Calculated properties

Compound & Space group & Case & Functional & Remark & Result & observed \\
\hline
rutile (titanium dioxide) & - & selenium-for-oxygen substitution (Se_O), site fraction 1/32 & r²SCAN & - & theoretical width of the largest electronic gap close to E_F 1.623 eV; theoretical HOMO-LUMO gap 1.623 eV & undoped TiO2 (rutile, P42/mnm): band gap 3.0 eV (direct) \\
NbW2MoB4 & Amm2 & C substituting for B (site 1 of 3), 1 in 12 & PBEsol & - & density of states within about 0.4 eV of the Fermi energy 0.386 states/eV per atom & - \\
(101̄1)-oriented Co6 Ru1 surface & R3̄, No. 148 & t_film = 4.1 Å & HSE06 & - & magnetic moment 2.00 Bohr magnetons per atom & - \\
(001)-oriented Al1 Ni4 surface & Imma, No. 74 & t_film = 17.8 Å & r²SCAN & - & magnetic moment 0.31 Bohr magnetons per atom & - \\
Br2 Cl2 Mn1 & P1̄, No. 2 & niobium-for-manganese substitution (Nb_Mn), site fraction 1/6 & rVV10 & - & total magnetization of the cell 16 μ_B; highest spin moment of any atom 3.515 μ_B & - \\
A15 V3Au & Pm-3n & Fe substituting for V, 1 in 24 & PBEsol & doubtful & total magnetization of the cell 1.321 μ_B & - \\
ordered AlP₀.₇₅As₀.₂₅ & P3m1, No. 156 & antimony-for-arsenic substitution (Sb_As), site fraction 1/4 & PET-OMat-S (machine-learned potential) & - & substitution energy 1.17 eV & - \\
(110)-oriented Al2 B2 Fe3 surface & Cmmm, No. 65 & t_film = 5.7 Å & PBEsol & - & magnetic moment 0.54 Bohr magnetons per atom & - \\
(101̄0)-oriented Ni1 Pt1 Y1 surface & P6̄2m, No. 189 & t_film = 11.7 Å & r2SCAN+rVV10 & - & E_vac − E_F 3.42 eV & - \\
Ti3Nb2C4 & C2/m & (001) surface, 6.5 Å film & PET-OMat-S (machine-learned potential) & - & surface energy per unit area 1.97 J/m² & - \\
Cu2 F2 H3 K1 O8 P2 & C2/m, No. 12 & neutral hydrogen vacancy (V_H) (2-fold site), 36 atoms/cell & MS-B86bl & - & theoretical width of the largest electronic gap close to E_F 2.712 eV; theoretical HOMO-LUMO gap 0.000 eV & - \\
nickel dicyanamide & P4₂/mnm, No. 136 & gallium-for-nickel substitution (Ga_Ni), site fraction 1/4 & r²SCAN & - & total magnetization of the cell 5 μ_B; highest spin moment of any atom 1.638 μ_B & - \\
As1 Na1 S2 & Cc, No. 9 & neutral arsenic-on-sodium antisite (As_Na), 32-atom supercell, referenced to the pure elements & r²SCAN & - & ΔE_f 3.80 eV & - \\
SrCaO2 & P4/mmm & neutral Ca interstitial, 32-atom cell, from the pure elements & AM05 & doubtful: it includes the strain energy of another functional's geometry & ΔE_f 5.60 eV & - \\
Pb4GeTe5 & R-3m & (11-20) surface, 8.9 Å film & optB88-vdW & - & ionization potential 4.79 eV & - \\
As1 I6 Mn1 Tl1 & P312, No. 149 & neutral iodine self-interstitial (Iᵢ), 27 atoms/cell & vdW-DF2 & - & total magnetization of the cell 14 μ_B; highest spin moment of any atom 4.222 μ_B & - \\
Mg5SSe4 & Imm2 & - & PBEsol & - & theoretical band gap 2.53 eV & - \\
UNi2In & Fm-3m & Hf substituting for U, 1 in 8 & PBEsol & - & a 6.357 Å; average nearest-neighbor distance at the 8-coordinate dopant site 2.779 Å; ΔV_atom/V_atom -0.916 % & - \\
(100)-oriented In3 Mg1 Y4 surface & I4/mmm, No. 139 & t_film = 5.2 Å & N12 & - & density of states within about 0.2 eV of the Fermi energy 1.462 states/eV per atom & - \\
ZrCuGe2 & P4/nmm & Ag substituting for Cu, 1 in 8 & HSE06 & - & substitution energy 0.73 eV & - \\
xenotime-type scandium arsenate & - & - & rSCAN & - & enthalpy of formation -2.45 eV/atom & - \\
CaTi2O4 & Cmcm & Mn substituting for Ti, 1 in 12 & HSE06 & doubtful: it includes the strain energy of another functional's geometry & substitution energy -1.45 eV & - \\
C1 N2 Ti1 Zr2 & P3m1, No. 156 & tantalum-for-zirconium substitution (Ta_Zr) (next to 3 C and 3 N), site fraction 1/8 & r2SCAN+rVV10 & - & density of states within about 0.4 eV of the Fermi energy 0.328 states/eV per atom & - \\
Ag1 Hg1 P1 S4 & Pc, No. 7 & - & PBEsol & - & theoretical width of the largest electronic gap close to E_F 1.419 eV; theoretical HOMO-LUMO gap 1.419 eV & band gap 2.63 eV (optical band gap) \\